compound; symmetry; system; experimental value; theory; remark; result
Nb2MoS2Se4; P3m1; -; -; vdW-DF2; -; D(E) averaged from about 0.2 eV below to about 0.2 eV above E_F 0.709 states/eV per atom
MoTe2F; R-3m; -; -; r²SCAN; doubtful: a missing or small moment may come from starting with too little spin, or none; "D(E) averaged from about 0.2 eV below to about 0.2 eV above E_F 0.560 states/eV per atom; avg. Fermi velocity v_F 3.917 10⁵ m/s"
La2MnFeO6; R-3; -; -; r²SCAN; -; "D(E) averaged from about 0.2 eV below to about 0.2 eV above E_F 0.194 states/eV per atom; spin polarisation near the Fermi level -51.80 %; highest spin moment of any atom 3.516 μ_B"
AgNi2AsO6; R3; no spin; -; r²SCAN; -; "D(E) averaged from about 0.2 eV below to about 0.2 eV above E_F 0.827 states/eV per atom; total energy relative to the FM-initialised calculation 555.8 meV per Ni atom"
Ni3Au2Ga2; R-3m; -; -; BEEF-vdW; -; D(E) averaged from about 0.2 eV below to about 0.2 eV above E_F 0.568 states/eV per atom
Au2PSe; R-3m; -; -; r²SCAN; -; "D(E) averaged from about 0.2 eV below to about 0.2 eV above E_F 0.427 states/eV per atom; avg. Fermi velocity v_F 8.377 10⁵ m/s"
Nb4V2Mo3; P-3m1; -2% biaxial strain in the (0001) plane; -; r2SCAN+rVV10; -; D(E) averaged from about 0.2 eV below to about 0.2 eV above E_F 1.048 states/eV per atom
WHf2S4Se2; P3m1; -; -; HSE06+D3(BJ); -; D(E) averaged from about 0.2 eV below to about 0.2 eV above E_F 0.133 states/eV per atom
Ru3Ge; Pm-3m; -; -; HISS; -; "D(E) averaged from about 0.2 eV below to about 0.2 eV above E_F 0.429 states/eV per atom; spin polarisation near the Fermi level -48.99 %; highest spin moment of any atom 1.488 μ_B"
Sr2Pt3CuSn4; P-4m2; -; -; r2SCAN+rVV10; -; D(E) averaged from about 0.2 eV below to about 0.2 eV above E_F 0.408 states/eV per atom
LaMnTiPb2; I-4m2; -; -; r²SCAN; "not the ground state; doubtful"; "D(E) averaged from about 0.2 eV below to about 0.2 eV above E_F 0.794 states/eV per atom; spin polarisation near the Fermi level -13.72 %; Voigt–Reuss–Hill shear modulus 16.77 GPa; VRH Young's modulus 46.23 GPa; elastic tensor component C11 86.21 GPa; elastic tensor component C12 49.82 GPa"
MgZr4N5; Immm; -; -; r²SCAN; -; D(E) averaged from about 0.2 eV below to about 0.2 eV above E_F 0.241 states/eV per atom
1T-MoS2; P-3m1; at 4 GPa; -; LDA; -; "D(E) averaged from about 0.2 eV below to about 0.2 eV above E_F 0.416 states/eV per atom; avg. Fermi velocity v_F 4.037 10⁵ m/s"
MgTaCo2; Fm-3m; on the lattice of MgZrCo2; -; WC; -; "D(E) averaged from about 0.2 eV below to about 0.2 eV above E_F 0.528 states/eV per atom; avg. Fermi velocity v_F 3.337 10⁵ m/s; spin polarisation near the Fermi level 63.08 %; highest spin moment of any atom 0.577 μ_B"
CaYZn2Ga2; P-3m1; +2% biaxial strain in the (0001) plane; -; r²SCAN; -; "D(E) averaged from about 0.2 eV below to about 0.2 eV above E_F 0.363 states/eV per atom; strain energy 7.172 meV/atom; mean biaxial stress (tension positive) 2.707 GPa"
Pd3Fe2Co; Cm; -; -; WC; -; "D(E) averaged from about 0.2 eV below to about 0.2 eV above E_F 0.802 states/eV per atom; spin polarisation near the Fermi level -61.19 %; highest spin moment of any atom 2.855 μ_B"
Fe2AsI; R3m; at 3 GPa; -; r2SCAN+rVV10; -; "D(E) averaged from about 0.2 eV below to about 0.2 eV above E_F 0.614 states/eV per atom; avg. Fermi velocity v_F 2.669 10⁵ m/s; spin polarisation near the Fermi level -14.89 %; highest spin moment of any atom 2.574 μ_B"
Ba2TiSnS6; P4mm; -; -; LDA; doubtful: it relaxed to a cell whose proportions differ from the given one's by over 8%; D(E) averaged from about 0.2 eV below to about 0.2 eV above E_F 0.338 states/eV per atom
Pd3Co2In2; C2/m; +3% biaxial strain in the (100) plane, other dimensions held; -; GGA-PBEsol; doubtful: the average over energy may be far from the value at the Fermi level itself, and can even change the other way; D(E) averaged from about 0.2 eV below to about 0.2 eV above E_F 0.910 states/eV per atom
HfNbCGe; P-3m1; on the lattice of HfNbCSn; -; r²SCAN; -; D(E) averaged from about 0.2 eV below to about 0.2 eV above E_F 0.389 states/eV per atom
trigonal BaSi2; P-3m1; -3% uniaxial strain along [1-100], other dimensions held; -; HSE; -; "D(E) averaged from about 0.2 eV below to about 0.2 eV above E_F 0.214 states/eV per atom; avg. Fermi velocity v_F 6.728 10⁵ m/s"
TiPd2Cu4; C2/m; on the lattice of TiPd2Au4; -; LDA; -; D(E) averaged from about 0.2 eV below to about 0.2 eV above E_F 0.494 states/eV per atom
La2Pd2Sn; P4/mbm; -; -; PBEsol+SOC; -; D(E) averaged from about 0.2 eV below to about 0.2 eV above E_F 0.602 states/eV per atom
Au; Cmcm; -; "Au (Fm-3m): shear modulus = 27 GPa, Young's modulus = 79 GPa (annealed); Au (cubic, Fm-3m): longitudinal speed of sound = 3.355 km/s (0 K); Au (phase not stated): Poisson's ratio = 0.42 (form not known)"; PBEsol+SOC; -; "D(E) averaged from about 0.2 eV below to about 0.2 eV above E_F 0.318 states/eV per atom; avg. Fermi velocity v_F 11.67 10⁵ m/s; Voigt–Reuss–Hill shear modulus 30.21 GPa; VRH Young's modulus 85.84 GPa; polycrystalline Poisson's ratio ν (Hill average) 0.420; longitudinal acoustic velocity (polycrystalline average) 3.374 km s⁻¹"